* body-centered cubic tantalum metal (110), 16.3 Å slab: DFT-PBEsol surface energy 2.61 J/m^2; vs measured: Ta (bcc, Im-3m): mean surface energy 2.8 J/m²
* WGeSi [Fmm2], (010) surface, 14.0 Å film: DFT-r2SCAN (remark: doubtful: it includes the strain energy of another functional's geometry) surface energy 2.12 J/m^2
* TiSiGe (001) [P2/c], 8.4 Å slab: revPBE (remark: doubtful: it includes the strain energy of another functional's geometry) surface energy 1.78 J/m^2
* InGaAlAs3 [P3m1], (11-20) surface, 8.2 Å film: DFT-r2SCAN E_vac − E_VBM 5.35 eV
* orthorhombic tridymite (silicon dioxide) [C222_1], (110)-oriented surface, 4.4 Å slab: HSE06@PBE electron affinity 2.50 eV; vs measured: SiO2 (amorphous): electron affinity 0.9 eV (300 K, approximate)
* NiPdSi2 (100) [Pmn2_1], 5.1 Å slab: DFT-r2SCAN WF 4.56 eV
* ZnMgO2 (010) [Pmc2_1], 11.2 Å slab: DFT-PBEsol E_vac − E_VBM 5.17 eV
* In4GaAs2Sb3 [Cm], Sn substituting for In (site 3 of 4), 1 in 12: DFT-PBE a 7.865 Å, b-axis lattice constant 4.528 Å, c 18.62 Å, ⟨d⟩ from the doped site to its 4 NNs 2.809 Å, relative variation of the volume per atom 0.732 %
* Hf2CSn MAX phase, substitutional oxygen impurity at the carbon site, 1 out of 8: r²SCAN+rVV10 near-Fermi-level density of states (DOS, window half-width ≈ 0.4 eV) 0.335 states/eV per atom
* L12 Fe3Ga [Pm-3m]: DFT-PBEsol a 3.598 Å; vs measured: a = 3.701 Å (diffraction)
* FeCrAs2 [Pmc2_1]: DFT-PBEsol (remark: doubtful) near-Fermi-level density of states (DOS, window half-width ≈ 0.2 eV) 0.576 states/eV per atom, spin polarization near the Fermi level -37.66 %
* ZrHf3Se5S3, two-dimensional (2D) nanosheet: GLLB-SC electron effective mass m* 0.39 mₑ